Measurements on unstrained B (R-3m) find a volume of 7.32 Å³/atom (diffraction). At the r²SCAN level, α-B (No. 166) ((11-20) plane strained biaxially by +2.4%) shows a mean atomic volume of 8 Å³/atom. At the MACE-MPA-0 (machine-learned potential) level, Ag2Zn2AlGaSe6 (No. 1) shows a mean atomic volume of 25 Å³/atom. At the HSE06 level, CsMg3ZnPAs2 (Pmm2) shows a cell length a of 4.290 Å, a unit cell dimension b of 4.428 Å, a lattice parameter c of 10.71 Å, a mass per unit volume of 3.687 g/cm³ and a mean nearest-neighbour distance of 2.737 Å. According to PBEsol, Ca2OF2 (No. 164) has an E_form of -3.5 eV per atom. According to PBEsol, GeCN2 (P63/mmc) has a mean atomic volume of 13 Å³/atom. According to r²SCAN, ZrVN2 (No. 156) ((0001) plane strained biaxially by -1%) has a D(E) averaged from about 0.4 eV below to about 0.4 eV above EF of 0.587 states/eV per atom, a strain energy Es of 3.308 meV/atom and a mean biaxial stress (tension positive) of -4.331 GPa. At the PBEsol level, Cr2Pd3Pt3 (No. 69) (ferromagnetic (100) planes stacked antiferromagnetically) (remark: doubtful) shows a ΔE vs. ferromagnetic start of 128.1 meV per Cr atom. According to r²SCAN, NaClF (No. 139) has an average electron effective mass of 1.10 m0. According to HSE06, CrAlF6 (No. 123) (P4/mmm ordered phase, 33% dissimilar pairs) has a total magnetic moment per atom of 0.4 Bohr magnetons per atom. At the SOGGA level, Pb2GeMgTe4 (No. 65) shows a mean atomic volume of 30 Å³/atom. At the BLYP level, Zr2Ir2Cu (No. 15) (with the lattice vectors of Zr2Co2Cu) shows a D(E) averaged from about 0.2 eV below to about 0.2 eV above EF of 0.763 states/eV per atom. At the OFR2 level, bcc Si (No. 229) shows a D(E) averaged from about 0.2 eV below to about 0.2 eV above EF of 0.448 states/eV per atom and an average Fermi velocity of 18.13 10⁵ m/s. According to PBEsol, CaGeAs2O8 (No. 12) has a ΘD (elastic) of 477.6 K. At the HSE12 level, Pt7Ni5 (No. 25) shows a calculated Eg of 0.0 eV. At the PET-OMAD-S (machine-learned potential) level, Nb6AlGa (No. 200) shows a mean atomic volume of 17 Å³/atom. At the r²SCAN level, BaSrMg2Si2 (No. 99) (uniaxial [100] strain of -3.6%, laterally clamped) shows a mean nearest-neighbour distance of 2.941 Å, a minimum first-shell coordination distance d_min of Si of 2.731 Å and a distance from silicon to the furthest atom in its first coordination sphere of 2.822 Å. At the PBEsol level, CsErO2 (R-3m) shows a mean atomic volume of 18 Å³/atom. At the HSE06 level, TmCuGe (P63mc) (-1.2% uniaxial strain along [11-20]) shows a calculated Eg of 0.0 eV. At the optPBE-vdW level, TiAu4 (No. 87) ((001) plane strained biaxially by -2%) (remark: doubtful: the average over energy may be far from the value at the Fermi level itself, and can even change the other way) shows a D(E) averaged from about 0.2 eV below to about 0.2 eV above EF of 0.716 states/eV per atom. According to PBEsol, KAg3HgC6N6 (No. 149) (remark: doubtful: it relaxed to a cell whose proportions differ from the given one's by over 8%) has a mean atomic volume of 20 Å³/atom. According to r²SCAN, PdPt2AsTe (No. 11) has a mass per unit volume of 12.01 g/cm³, a mean nearest-neighbour distance of 2.455 Å, a cell length a of 6.441 Å, a unit cell dimension b of 3.814 Å, a lattice parameter c of 7.873 Å and a β (conventional cell) of 90.66 degrees. According to r²SCAN, Co4PdNi (No. 38) has a mean atomic volume of 11 Å³/atom. According to mBEEF, PbCrS2 (No. 129) has a D(E) averaged from about 0.2 eV below to about 0.2 eV above EF of 0.219 states/eV per atom, a near-EF spin polarization of 6.10 % and a largest local spin magnetic moment μ_spin of 3.567 Bohr magnetons. As measured, unstrained ZnTa2O6 (Pbcn) has a band gap of 4.36 eV. At the B3PW91 level, trirutile ZnTa2O6 ((100) plane strained biaxially by +1%) shows a calculated Eg of 4.7 eV. According to PET-OMat-S (machine-learned potential), W2MoSiC4 (P3m1) (-3% biaxial strain in the (0001) plane) has a strain energy Es of 21.70 meV/atom and a mean biaxial stress (tension positive) of -10.07 GPa. At the WC level, MgZr3C (No. 221) shows a mean atomic volume of 19 Å³/atom. According to r2SCAN+D3(BJ), In2SeS (No. 187) has a cell length a of 3.946 Å, a lattice parameter c of 16.64 Å, a mass per unit volume of 5.042 g/cm³, a mean nearest-neighbour distance of 2.583 Å, a minimum first-shell coordination distance d_min of In of 2.540 Å and a distance from indium to the furthest atom in its first coordination sphere of 2.794 Å. According to PBEsol, LuNiPd3In (R3m) has a wavenumber of the lowest-lying optical phonon at the Brillouin zone centre (negative if imaginary) of -42.29 cm⁻¹. According to r²SCAN, InAl3PAs3 (No. 25) has a B0 of 75 GPa. At the DD-PBE0 level, Zn5SeTe4 (No. 82) shows a strong-absorption onset (α = 10 μm⁻¹) of 2.946 eV, a reflectivity at 589 nm of 26.35 %, an index of refraction n for 589 nm light of 3.094, an extinction coefficient k at 589 nm of 0.209, an index of refraction n for 193 nm light of 2.024 and an extinction coefficient k at 193 nm of 2.299. According to LDA, CaMgZnSi2 (I-4m2) has a mean atomic volume of 19 Å³/atom. According to PBEsol, Zr4PbC2Se (No. 187) has a mean atomic volume of 17 Å³/atom.